crystal  space group  lab value  theory  calculated VBM–CBM gap [eV]
K2P3  Fmmm  -  HSE  1.3
AlGa2Co3  P4/mmm  -  r²SCAN  0.0
marcasite-type RuSb2  -  band gap 0.3 eV (powder, 300 K, thermal activation of conductivity)  HSE  0.5
Ti5AgSb3  P63/mcm  -  GGA-PBEsol  0.0
YbAu  Pnma  -  r²SCAN  0.0
LiBC  F-43m  -  r²SCAN  2.1
Be2Hf  I4_1/amd  -  r²SCAN  0.0
ε-FeO2H  -  -  r²SCAN  1.3